When TiWN (P31m) is calculated with DFT (LDA), the calculated electronic band gap is 0.00 eV.
We ran SevenNet-l3i5 (machine-learned potential) on rhombohedral PbGeO3 (R3c, No. 161) and found that its elastic stiffness constant C44 is 59.22 GPa, its Hill-averaged Poisson ratio is 0.304, its aggregate compressional wave velocity V_P is 4.807 km/s, its transverse elastic wave velocity in the polycrystal is 2.552 km/s and its Debye temperature Θ_D from the average sound velocity is 372.6 K.
When trigonal Mn2CoO3 (P-3m1, No. 164) is calculated with DFT-r2SCAN (remark: doubtful: the run may have ended in a false, metastable or unconverged electronic or spin state), the largest local magnetic moment (spin contribution) is 4.147 Bohr magnetons.
We ran rigid-ion Morse (force field) on cubic perovskite MgTiO3 and found that its aggregate compressional wave velocity V_P is 9.269 km/s, its transverse elastic wave velocity in the polycrystal is 5.345 km/s and its Debye temperature Θ_D from the average sound velocity is 792.8 K. In the lab, MgTiO3 (R-3) shows a Debye temperature of 687 K (from elastic constants, from the density and sound velocities measured by Liebermann). In the lab, MgTiO3 (ilmenite structure, R-3) shows a longitudinal speed of sound of 8.38 km/s (polycrystal) and a transverse speed of sound of 4.49 km/s (polycrystal).
When δ2-MoN (under biaxial strain of +1% in the (0001) plane) is calculated with DFT-PBE, the lattice parameter a is 2.883 Å, the c lattice constant is 5.658 Å, the volumetric mass density is 8.964 g cm⁻³, the average nearest-neighbor distance is 2.184 Å, the shortest center-to-vertex distance in the N coordination polyhedron is 2.184 Å and the longest N bond length in the first coordination shell is 2.184 Å. Experiment gives unstrained MoN (hexagonal) a density of 9.18 g/cm³ (theoretical (full) density).
We ran DFT-PBEsol on RuGe (Pm-3m) and found that its V/N is 13.5 A^3/atom.
When eta-Cu2In (P6_3/mmc, No. 194) (under 5 GPa pressure) is calculated with DFT-r2SCAN, the V/N is 14.3 A^3/atom.
When trigonal Ga3PAs2 (P3m1, No. 156) is calculated with DFT-PBE, the V/N is 23.1 A^3/atom.